{"formula": "CMo", "case": "slab model of the (11-20) surface, t ≈ 7 Å, outermost C atoms replaced with Si", "xc": "PBEsol", "mean nearest-neighbour distance [angstrom]": 2.235, "vertical distance between the top and bottom atoms [angstrom]": 6.978, "shortest interatomic distance between a substituted site and the remainder of the film [angstrom]": 2.578}
{"formula": "Na2NiO2", "sg": "#164", "case": "neutral Na(Ni), cell size N_atoms = 35", "xc": "PBEsol", "remark": "doubtful: the moment doesn't fit the electron count, so bands are partly filled on this k-mesh", "calculated E_gap (HOMO-LUMO) [eV]": 0.000}
{"formula": "S3SnSr", "sg": "#62", "case": "neutral v(Sn), 40 atoms per supercell, pure elements as reference", "xc": "PBE", "remark": "doubtful: it includes the strain energy of another functional's geometry", "E_form [eV]": 3.30}
{"formula": "HfMo2W2Zr", "sg": "#44", "xc": "SevenNet-0 (machine-learned potential)", "E_form [eV atom⁻¹]": -0.27}
{"formula": "Cr2Si2Th", "sg": "#139", "measured": "ordered moment 1.2 μB (for Cr, give or take 0.15, at 1.5 K, by neutron diffraction, on a powder)", "xc": "PBEsol", "electronic density of states near the Fermi level (within about 0.4 eV) [states/eV per atom]": 0.818, "maximum atom-resolved spin moment [μB]": 1.988}
{"formula": "CdHgSeTe", "sg": "#156", "xc": "LDA", "minimum optical phonon frequency ω_min at the Γ point (imaginary modes negative) [cm^-1]": 24.21}
{"formula": "CoMo2Ni", "sg": "#47", "case": "(110) surface, 8.6 Å slab", "xc": "LDA", "electronic density of states near the Fermi level (within about 0.2 eV) [states/eV per atom]": 0.956}
{"formula": "θ-Al2O3", "case": "(110) surface, 5.7 Å slab", "measured": "Al2O3 (phase not stated): electron affinity 1.92 eV", "xc": "PBE", "EA [eV]": 3.23}
{"formula": "Mg5O6Zn", "sg": "#8", "case": "neutral v(Mg) (site 5 of 5), cell size N_atoms = 36", "xc": "PBEsol", "mean radial shift ⟨Δr⟩ of the defect's first neighbours (negative if inward) [angstrom]": 0.183, "largest displacement magnitude among host-lattice atoms [angstrom]": 0.199}
{"formula": "AlAs2In2Sb", "sg": "#156", "case": "(11-20) surface, 8.7 Å slab", "xc": "PBE+D3(BJ)", "E_vac − E_VBM [eV]": 4.92}
{"formula": "Li7TaO6", "sg": "R3", "case": "Ni substituting for Li (site 3 of 3), 7.14% Ni", "xc": "PBEsol", "total spin magnetic moment of the cell [μB]": 1, "maximum atom-resolved spin moment [μB]": 0.959}
{"formula": "rock-salt HfN", "sg": "#225", "xc": "PBEsol", "electronic density of states near the Fermi level (within about 0.2 eV) [states/eV per atom]": 0.301, "mean carrier speed at the Fermi energy [10⁵ m/s]": 10.95}
{"formula": "C8HfSi7", "sg": "#6", "case": "N(C) (site 6 of 8), doped with 3.12% nitrogen", "xc": "PBEsol", "remark": "doubtful: the moment doesn't fit the electron count, so bands are partly filled on this k-mesh", "total spin magnetic moment of the cell [μB]": 0.657, "maximum atom-resolved spin moment [μB]": 0.022}
{"formula": "NiPtSn2", "sg": "#58", "case": "(010) surface, 3.5 Å slab", "xc": "SevenNet-l3i5 (machine-learned potential)", "surface energy σ [J/m2]": 0.73}
{"formula": "Li2CrO3", "sg": "Cc", "case": "(010) surface, 8.4 Å film", "xc": "PBE", "magnetic moment per atom [μB per atom]": 0.33}
{"formula": "BaMg2P2", "sg": "#164", "case": "Cu(Mg), 1 in every 12 substituted", "xc": "WC", "remark": "doubtful: it includes the strain energy of another functional's geometry", "ΔE_sub [eV]": 2.07}
{"formula": "Br3Cr", "sg": "#148", "case": "two-dimensional (2D) nanosheet, 1-layer", "xc": "LDA", "cleaving energy [J/m2]": 0.24}
{"formula": "FeB", "sg": "I41/amd", "case": "(110) surface, 6.2 Å film", "measured": "FeB (Pnma): work function 3.6 eV", "xc": "r2SCAN", "remark": "doubtful", "vacuum work function [eV]": 5.19}
{"formula": "PbSnTe2", "sg": "P4/mmm", "case": "(110) surface, 9.6 Å film", "xc": "PBEsol", "E_vac − E_VBM [eV]": 4.11}
{"formula": "stishovite (O2Si)", "sg": "#136", "case": "(001) surface, 5.4 Å slab", "measured": "O2Si (amorphous): ionisation energy 9.4 eV", "xc": "RPBE", "E_vac − E_VBM [eV]": 7.85}
{"formula": "MoSi3C4", "sg": "P3m1", "xc": "PBE", "c33 [GPa]": 493.4, "c44 [GPa]": 108.5, "ν_VRH": 0.229, "polycrystalline longitudinal elastic wave velocity vl [km/s]": 9.709, "transverse sound velocity vt of the polycrystalline aggregate [km/s]": 5.754, "Debye temperature ΘD from the average sound velocity [K]": 850.7}
{"formula": "InS", "sg": "#194", "case": "two-dimensional (2D) nanosheet, 2-layer stack", "xc": "LDA", "EA [eV]": 4.86}
{"formula": "Al5GaSb6", "sg": "#8", "case": "(010) surface, 13.2 Å slab", "xc": "PBE+D3(BJ)", "remark": "doubtful: it includes the strain energy of another functional's geometry", "surface energy σ [J/m2]": 0.80}
{"formula": "InGaO3", "sg": "R3c", "xc": "PBE", "average high-frequency dielectric constant": 4.935, "static refractive index n(0) averaged over directions": 2.221}
{"formula": "AsGa3P2", "sg": "#156", "case": "(11-20) surface, 7.8 Å slab", "xc": "PBEsol", "EA [eV]": 4.17}
{"formula": "Mo2S2SeTe", "sg": "#8", "case": "two-dimensional (2D) nanosheet, 2-layer stack", "xc": "GLLB-SC", "hole eff. mass (directional harmonic avg.) [m_e]": 1.495}
{"formula": "BiNaSeTe", "sg": "#160", "xc": "HSE06", "calculated bandgap [eV]": 1.67}
{"formula": "trigonal Cs3Sb2Br9", "sg": "P-3m1", "case": "Mg substituting for Sb, 25% Mg", "xc": "PBE", "cell length a [angstrom]": 8.032, "lattice parameter c [angstrom]": 9.927, "average nearest-neighbor distance at the 6-coordinate dopant site [angstrom]": 2.829, "volume change per atom [%]": -2.875}
{"formula": "C2N3Nb4Ta", "sg": "#6", "xc": "PBE", "E_form [eV atom⁻¹]": -0.82}
{"formula": "AlGa2InO6", "sg": "#146", "xc": "RPBE", "remark": "doubtful", "hole eff. mass (directional harmonic avg.) [m_e]": 1.527}
{"formula": "LaO4Ta", "sg": "#36", "measured": "volume 13.61 Å³/atom (diffraction)", "xc": "CHGNet 0.3.0 (machine-learned potential)", "V/N [Å3/atom]": 14.1}
{"formula": "Al2NP", "sg": "#156", "case": "(11-20) surface, 8.7 Å slab", "xc": "PBE", "E_vac − E_VBM [eV]": 5.06}